DFT results

We ran PBE on UPt2 (Cmcm) and found that its calculated bandgap energy is 0.00 eV. When UPt2 (phase not stated) is measured, the band gap is 0 eV (a metal, no gap).

We ran HSE06 on OsTeS (P213, No. 198) and found that its calculated bandgap energy is 0.71 eV.

When KNa2BrF2 (P4/mmm) is calculated with HSE06, the calculated bandgap energy is 5.78 eV.

When AgHgAsS3 (Cc) is calculated with HSE06, the calculated bandgap energy is 2.03 eV. In experiments on it, the optical gap is 1.9 eV (at an unstated temperature).

We ran HSE06 on rubidium manganese titanium chloride (Rb2MnTiCl6) (C2/m, No. 12) and found that its calculated bandgap energy is 2.70 eV.

When thallium calcium hafnium fluoride (TlCaHfF7) (Cmcm, No. 63) is calculated with HSE06, the calculated bandgap energy is 6.70 eV.

We ran r2SCAN+rVV10 on nickel niobium telluride (Ni2NbTe2) (Pnma, No. 62) and found that its calculated bandgap energy is 0.00 eV.

We ran HSE06 on cesium potassium cadmium phosphide (Cs2KCd3P3) (P63/mcm, No. 193) and found that its calculated bandgap energy is 0.96 eV.

When lutetium cadmium niobium oxide (LuCd2NbO6) (R3, No. 146) is calculated with r2SCANh, the calculated bandgap energy is 4.35 eV.

When rubidium lithium scandium fluoride (Rb2LiScF6) (P63mc, No. 186) is calculated with HSE06, the calculated bandgap energy is 9.40 eV.

We ran HSE06 on CsBiF6 (Fm-3m) and found that its calculated bandgap energy is 5.76 eV.

We ran r2SCAN+D4 on As2Cl4 (P-1, No. 2) and found that its calculated bandgap energy is 2.28 eV.

When tungsten(IV) oxydichloride (P42/mnm, No. 136) is calculated with r2SCAN+U, the calculated bandgap energy is 1.53 eV.

When wurtz-kesterite Li2ZnGeSe4 is calculated with HSE06, the calculated bandgap energy is 2.86 eV. Experimentally, Li2ZnGeSe4 (Pc) has a band gap of 2.5 eV (powder, diffuse reflectance).

When zinc beryllium nitride (ZnBe2N2) (Cm, No. 8) is calculated with r2SCANh, the calculated bandgap energy is 3.89 eV.

When Ca3N2 (R-3c) is calculated with an optimally tuned hybrid, the calculated bandgap energy is 1.81 eV. In experiments on Ca3N2 (α, anti-bixbyite, Ia-3), the band gap is 1.55 eV.

We ran HSE06 on lithium metaborate (Pmc21, No. 26) and found that its calculated bandgap energy is 8.46 eV. In experiments on LiBO2 (P21/c), the optical gap is 7.56 eV (vacuum-UV transmission cutoff).

We ran HSE06 on Li4SbS2Br3 (P21/m) and found that its calculated bandgap energy is 2.50 eV.

We ran HSE06 on barium mercury selenide (BaHgSe2) (C2/m, No. 12) and found that its calculated bandgap energy is 2.29 eV. In experiments on BaHgSe2 (Pmc21), the band gap is 1.56 eV (optical diffuse reflectance spectroscopy).

We ran r2SCAN+U on cesium chromium fluoride (CsCr2F6) (C2/m, No. 12) and found that its calculated bandgap energy is 0.62 eV.

We ran HSE06 on rubidium niobium vanadium hydride (Rb2NbVH6) (P-3m1, No. 164) and found that its calculated bandgap energy is 2.55 eV.

When sodium strontium gadolinium telluride (NaSr2GdTe4) (I4/mmm, No. 139) is calculated with HSE06, the calculated bandgap energy is 2.12 eV.

When beta-LiAsSe2 is calculated with HSE06, the calculated bandgap energy is 1.30 eV. In experiments on it, the band gap is 1.11 eV (powder).

When yttrium gold telluride (YAuTe2) (Pmn21, No. 31) is calculated with HSE06, the calculated bandgap energy is 0.90 eV.